GW (G₀W₀@PBE) run on MgZnO2 (Pmn21, #31) finished: calculated smallest direct gap = 3.408 eV; vs experiment: MgZnO2 (alloy, P63mc): band gap = 4.5 eV (film)